Q: What does HSE06 give for S₄Te₃Y₄ (space group C2/m) (+3.6% shear strain between [100] and [010])?
A: The calculated min. direct gap is 2.193 eV.

Q: What does r2SCAN-L give for Ba₂S₄Sn (space group Ama2)?
A: The ΔH_f is -1.64 eV/atom.

Task: estimate the GGA-PBEsol result for BaIn₃Mg (space group I4mm).
Answer: ρλ figure of merit for c-axis transport 36.08 10⁻¹⁶ Ω m², polycrystalline Poisson's ratio ν (Hill average) 0.284, longitudinal wave speed c_L in a polycrystal 3.275 km/s, isotropic aggregate V_S 1.798 km/s and θ_D^el 195.1 K

Task: estimate the r2SCAN+rVV10 result for MgO₄Sn₃ (space group Amm2) (remark: without LO-TO splitting).
Answer: highest optical phonon frequency at Γ 583 1/cm

Q: What does GGA-PBEsol give for CrMoTa₄Ti₄ (space group P1̄) (-3.6% biaxial strain in the (001) plane, other dimensions held)?
A: The calculated band-gap energy is 0.00 eV.

Task: estimate the GGA-PBEsol result for silver aluminum disulfide (space group P4̄m2) (at 1.5 GPa).
Answer: static ε_r 8.2

Task: estimate the r²SCAN result for β-YDS (-0.75% biaxial strain in the (100) plane).
Answer: mean atomic volume 12.9 Å3/atom
Experiment gives unstrained Y2Si2O7 (C2/m) a volume of 12.91 Å³/atom (100 K, diffraction).

Q: What does GGA-PBEsol give for LaSeF (space group P4/nmm) (on the lattice of YSeF)?
A: The calculated band-gap energy is 0.34 eV.
Experimentally, unstrained LaSeF (P4/nmm) has a band gap of 2.2 eV.

Q: What does GGA-PBEsol give for CdMg₃O₄ (space group Pmm2)?
A: The isotropic aggregate V_S is 3.305 km/s and the θ_D^el is 478.9 K.

Task: estimate the r²SCAN result for TlCdSbCl6 (space group P312).
Answer: mean atomic volume 31.8 Å3/atom

Q: What does optB88-vdW give for Hg₂PbS₂Te₂Zn (space group Pmm2)?
A: The mean atomic volume is 32.3 Å3/atom.

Task: estimate the SG4 result for LiAgGa2Te4 (space group I-4) (remark: doubtful: it includes the strain energy of another functional's geometry).
Answer: ΔH_f -0.36 eV/atom

Task: estimate the GGA-PBEsol result for Si₃Y₂ (space group Fdd2) (on the lattice of Sc2Si3).
Answer: λ_ep 0.207 and electronic MFP λ_e (T = 300 K) 10.50 nm

Q: What does LDA give for body-centered cubic vanadium metal (+0.75% uniaxial strain along [111])?
A: The avg. Fermi velocity v_F is 3.947 10⁵ m/s, the intraband plasma frequency ω_p (isotropic average) is 8.285 eV, the bare in-plane plasma frequency ω_p,ab is 8.278 eV, the Drude ħω_p (c-axis component) is 8.299 eV, the orientation-averaged ρλ product is 3.410 10⁻¹⁶ Ω m² and the in-plane ρ_0 × λ (⊥ c) is 3.422 10⁻¹⁶ Ω m².
In the lab, unstrained V (Im-3m) shows a plasma energy of 4.9 eV (295 K, Drude fit) and a plasma energy of 4.92 eV (from infrared Drude fit, optical).

Q: What does AM05 give for CaCu₂Zr (space group P4/mmm)?
A: The mean atomic volume is 19.0 Å3/atom.

Q: What does r²SCAN give for CuF₂O₂Sr₂ (space group I4/mmm)?
A: The lowest zone-center optical phonon frequency (negative if imaginary) is 125.1 1/cm.

Task: estimate the MACE-MPA-0 (machine-learned potential) result for BaBi₂O₂S₃Sr (space group Cm) (remark: without LO-TO splitting).
Answer: highest optical phonon frequency at Γ 573 1/cm

Task: estimate the GGA-PBEsol result for AlAsIn₂P₂ (space group I4̄m2) (+1.6% biaxial strain in the (001) plane).
Answer: mean atomic volume 24.8 Å3/atom

Task: estimate the Stillinger-Weber (force field) result for HgS₂SeTeZn₃ (space group Pmm2).
Answer: bulk modulus K 80 GPa

Q: What does GGA-PBEsol give for Al₅As₂P₂Sb (space group R3m)?
A: The ΔH_f is -0.39 eV/atom.

Task: estimate the r²SCAN result for C₅Mo₂NbW₂ (space group P3m1).
Answer: mean atomic volume 10.6 Å3/atom

Q: What does optB88-vdW give for Ba2CuZn (space group R3m)?
A: The calculated band-gap energy is 0.00 eV.

Q: What does B3PW91 give for CGePt₂Zr₂ (space group R3m)?
A: The calculated min. direct gap is 1.167 eV.

Q: What does GGA-PBEsol give for magnesium germanium nitride (space group R3̄m) (+1% uniaxial strain along [11-20])?
A: The length of lattice vector a is 2.965 angstrom, the unit-cell parameter c is 14.90 angstrom, the mass density is 5.453 g/cm^3, the average distance from each atom to its closest neighbor is 2.068 angstrom, the shortest Ge–neighbor distance in the first coordination shell is 2.028 angstrom and the maximum first-shell Ge–neighbour separation r_max is 2.053 angstrom.
Experiment gives unstrained MgGeN2 (Pna21) a density of 4.41 g/cm³ (X-ray density, X-ray powder diffraction).